First-principles data

hexagonal Y3RuAl3Sn2 (space group P-62m)
functional: HISS
near-Fermi-level density of states (DOS, window half-width ≈ 0.2 eV): 0.173 states/eV per atom

HfNiBi (space group F-43m), +1.5% biaxial strain in the (110) plane
functional: mBEEF
computed energy gap: 0.00 eV

Mo (space group Im-3m), +1.5% uniaxial strain along [001]
functional: AM05
basal-plane resistivity scaling figure of merit (ρ0λ): 5.903 10⁻¹⁶ Ω m²
ρ0λ along c: 6.012 10⁻¹⁶ Ω m²
E_strain: 4.750 meV per atom
uniaxial stress (+ tensile, − compressive): 6.381 GPa

FePdNi4 (space group F-43m)
functional: PBEsol+DMFT
maximum long-time d-shell magnetic moment in the paramagnetic phase: 2.758 μB
max. instantaneous d moment: 2.909 μB

cubic HgAl2 (space group Fm-3m)
functional: HSE06
V/N: 20.3 Å^3/atom

trigonal Ti2C (space group P-3m1)
functional: GAM
V/N: 13.1 Å^3/atom

tetragonal ordered Mg0.5Hg0.25Zn0.25Se (space group I-42m)
functional: HSE06
ΔEf: -1.00 eV atom⁻¹

tetragonal Mo2Al (space group I4/mmm)
functional: PBEsol
bulk resistivity at room temperature: 40.6 uOhm cm

trigonal TiNbNi2Zn2 (space group P-3m1), +1% [1-100] uniaxial strain
functional: r2SCAN
mean strain normal to the load axis: -0.270 %

trigonal ordered Hf0.5Ti0.5S2 (space group P-3m1), biaxially strained by +2.4% in the (0001) plane
functional: r2SCAN+D3(BJ)
cell length a: 3.607 Å
unit cell dimension c: 11.41 Å
density: 4.579 g/cm^3
mean nearest-neighbour (NN) spacing: 2.499 Å
min. Hf–1NN distance: 2.531 Å
longest Hf–X distance (X = first-shell neighbor): 2.531 Å

orthorhombic ordered In0.6Al0.4As0.4P0.6 (space group Imm2)
functional: PBEsol
V/N: 24.3 Å^3/atom

cubic Tl4As3Bi (space group P-43m)
functional: HSE06
near-Fermi-level density of states (DOS, window half-width ≈ 0.2 eV): 0.060 states/eV per atom
GH: 18.89 GPa
Hill Young's modulus EH: 49.24 GPa
elastic stiffness constant C11: 58.70 GPa
elastic stiffness constant C12: 33.16 GPa
elastic stiffness constant C44: 24.57 GPa

monoclinic ordered HfSnSe2.5S1.5 (space group Cm)
functional: LDA
computed energy gap: 0.56 eV

tetragonal YCu4Zn2 (space group I4/mmm)
functional: r2SCAN+SOC
V/N: 14.4 Å^3/atom

rhombohedral Y2Cu3Si (space group R-3m)
functional: r2SCAN+SOC
V/N: 16.7 Å^3/atom

monoclinic MgGeO3 (space group P21/m), biaxially strained by +2.4% in the (001) plane
functional: rVV10
remark: without LO-TO splitting
ω_max(Γ): 784 cm-1
measured: unstrained MgGeO3 (R-3): highest zone-centre phonon = 722 cm⁻¹ (powder, Raman and infrared spectroscopy)

rhombohedral B2AsSb (space group R3m), biaxially strained by +1.6% in the (0001) plane
functional: r2SCAN
V/N: 16.4 Å^3/atom

tetragonal GeS2 (space group P42/nmc)
functional: DD-PBE0
computed energy gap: 2.39 eV
measured: GeS2 (amorphous): optical gap = 3.15 eV

wurtzite BAs, pressure: 4 GPa
functional: PBEsol
minimum optical phonon frequency ω_min at the Γ point (imaginary modes negative): 129.0 cm-1
mean electronic dielectric constant ε∞: 9.627
mean κ_lat (T = 300 K): 959.8 W/m-K
κ_lat ⊥ c at 300 K: 1019 W/m-K
c-axis lattice thermal conductivity at 300 K: 841.1 W/m-K
mean κ_lat of the monoisotopic crystal at T = 300 K: 1087 W/m-K
measured: BAs (F-43m) at ambient pressure: thermal conductivity = 1320 W/(m K) (295 K); BAs (zincblende, F-43m): thermal conductivity = 1000 W/(m K) (single crystal, grown by chemical vapor transport); BAs (zincblende, F-43m) at ambient pressure: thermal conductivity = 1260 W/(m K) (single crystal, 298 K, isotopically pure 10B, highest of many spots, time-domain thermoreflectance)

monoclinic ordered BeZn0.5Cd0.5S2 (space group Pc)
functional: SevenNet-0 (machine-learned potential)
minimum optical phonon frequency ω_min at the Γ point (imaginary modes negative): 64.48 cm-1

tetragonal AgCuHgPbTe4 (space group I-4)
functional: HSE06
ΔEf: -0.20 eV atom⁻¹

Mg5S3Se2 (space group Cm)
functional: r2SCAN
remark: without LO-TO splitting
ω_max(Γ): 367 cm-1

orthorhombic Ti3NbN4 (space group Pmm2)
functional: GAM
total magnetic moment per atom: 0.22 μB/atom

trigonal TaTi2SiC4 (space group P3m1), -0.8% [0001] uniaxial strain
functional: LDA
near-Fermi-level density of states (DOS, window half-width ≈ 0.2 eV): 0.295 states/eV per atom
E_strain: 0.426 meV per atom
uniaxial stress (+ tensile, − compressive): -1.487 GPa